Simulation summary

PET-OMat-S (machine-learned potential) run on NiCoSi2 (P4/mmm) finished: volume = 10.9 Å³/atom
r2SCAN+rVV10 run on rhombohedral Sn2ZnCdO6 (R3, #146), R3-ordered, unlike-pair fraction 46% finished: volume = 12.0 Å³/atom
rSCAN run on hexagonal GaLiGe (P63mc, #186) finished: volume = 17.2 Å³/atom; vs experimental value: volume = 17.07 Å³/atom (diffraction)
PBEsol run on rhombohedral BiNbLi2Se6 (R-3, #148), pressurized to 6 GPa finished: volume = 19.9 Å³/atom
PBEsol run on monoclinic AlGaSc2O6 (Cm, #8), -0.5% [100] uniaxial strain finished: volume = 10.5 Å³/atom
MACE-MPA-0 (machine-learned potential) run on trigonal AlCoMo (P31m, #157) finished: volume = 13.5 Å³/atom
CHGNet 0.3.0 (machine-learned potential) run on zinc-blende ZnS (F-43m), +1% biaxial strain in the (111) plane finished: volume = 20.5 Å³/atom; vs experimental value: unstrained ZnS (F-43m): volume = 19.09 Å³/atom (diffraction)
PET-OMat-S (machine-learned potential) run on cubic Sn3C5 (P-43m, #215) finished: volume = 13.1 Å³/atom
PBEsol run on rhombohedral Sn7Si9 (R3m, #160), biaxial ε_∥ = -1.5%, (0001) plane finished: volume = 25.4 Å³/atom
PET-OMat-S (machine-learned potential) run on orthorhombic Co2ReCrP2 (Pmn21, #31) finished: volume = 11.5 Å³/atom
MEAM (force field) run on 4H-Ag (P63/mmc), started as P63/mmc finished: volume = 16.9 Å³/atom; vs experimental value: volume = 18.04 Å³/atom (diffraction)
GFN1-xTB (tight binding) run on monoclinic GeSi2 (Cm, #8), -1% [100] uniaxial strain finished: volume = 22.7 Å³/atom
PBE run on orthorhombic TaTi2CrC4 (Cmmm, #65), -2% [001] uniaxial strain finished: volume = 10.0 Å³/atom
MACE-MPA-0 (machine-learned potential) run on trigonal C3Ge2Si (P3m1, #156) finished: volume = 11.8 Å³/atom
r2SCAN run on tetragonal Hg5S4Te (I-4m2, #119), biaxial ε_∥ = +2%, (100) plane finished: volume = 28.5 Å³/atom
PET-MAD-S 1.6 (machine-learned potential) run on orthorhombic TiZrSi4 (Amm2, #38) finished: volume = 15.4 Å³/atom
PBE run on Ni2CuSn (Fm-3m) finished: volume = 13.4 Å³/atom; vs experimental value: volume = 13.05 Å³/atom (diffraction)
r2SCAN run on germanium-I finished: volume = 22.9 Å³/atom; vs experimental value: volume = 22.64 Å³/atom (298 K, diffraction)
PBEsol run on monoclinic SnSi3O8 (C2, #5) finished: volume = 15.6 Å³/atom
LAK run on SrTiO3 (P4mm), at 20 GPa finished: volume = 11.2 Å³/atom; vs experimental value: SrTiO3 (Pm-3m) at ambient pressure: volume = 11.85 Å³/atom (diffraction)
PBEsol run on orthorhombic IrRu4W (Amm2, #38) finished: volume = 13.8 Å³/atom
MACE-MPA-0+D3(BJ) (machine-learned potential) run on antiperovskite Na3OCl finished: volume = 18.2 Å³/atom; vs experimental value: volume = 18.18 Å³/atom (diffraction)
PBE run on hexagonal NiRhCo2P2 (P-62m, #189), pressurized to 15 GPa finished: volume = 10.9 Å³/atom
PBEsol run on tetragonal ErVO4 (erbium orthovanadate) (I-4m2, #119) finished: volume = 13.0 Å³/atom; vs experimental value: ErVO4 (I41/amd): volume = 13.17 Å³/atom (diffraction)